First-principles data

Experimentally, unstrained InTe (Fm-3m) has a volume of 29.22 Å³/atom (diffraction).
Q: What does LDA give for hexagonal InTe (P6₃/mmc) (uniaxial strain ∥ [112̄0]: +1.6%)?
A: The atomic volume is 34.0 Å³ per atom.

Task: estimate the rigid-ion Morse (force field) result for trigonal GeO₈SiZr₂ (P3) (uniaxial strain ∥ [112̄0]: +0.75%).
Answer: atomic volume 25.5 Å³ per atom

Q: What does PBE give for monoclinic HfN₄Si₂ (Cc) (uniaxial strain ∥ [100]: -3.6%)?
A: The atomic volume is 10.7 Å³ per atom.

As measured, AsFe (Pnma) has a volume of 13.81 Å³/atom (diffraction).
Task: estimate the LDA result for MnP-type AsFe.
Answer: atomic volume 12.6 Å³ per atom